orthorhombic Sc$_{3}$Bi$_{2}$Se (Fddd) | r²SCAN | energy width of the hyperbolic regime: 0.00 eV | C* (CIE L*C*h): 1 | L* colour parameter: 70 | a* value: 1 | CIE b*: -1 | minimum principal-axis plasma energy ħω_p,min: 3.06 eV
V3Co (Pm-3n), (221) surface, no spin | r²SCAN | vacuum work function: 3.94 eV
monoclinic CaLaMgTaO$_{6}$ (P2$_{1}$) | fully quasi-harmonic phonons in HSE06 (with r2SCAN's k-mesh correction) | average linear thermal expansion coefficient at room temperature (HSE06, full QHA): 9.4 ×10⁻⁶ K⁻¹
trigonal K$_{6}$Mn$_{3}$Br$_{14}$ (P3) | r2SCAN+rVV10 (remark: the magnetic order is undecided) | magnetization M: 0.57 μB/atom
tetragonal Er$_{2}$CuAl (P4/mmm) | r²SCAN | volume per atom: 21.2 A^3/atom
trigonal ZnHfN$_{2}$ (P3m1) | r2SCAN+rVV10 | modulus of elasticity in shear: 93 GPa | E-modulus: 243 GPa
MnO2 (I4/m), (210) surface | r2SCAN+U | specific surface energy: 1.10 J m⁻²
perovskite YRuO$_{3}$ | HSE06 | theoretical smallest valence-to-conduction band separation at the same k-point: 1.83 eV; vs experimental value: band gap = 0.07 eV (temperature dependence of resistivity)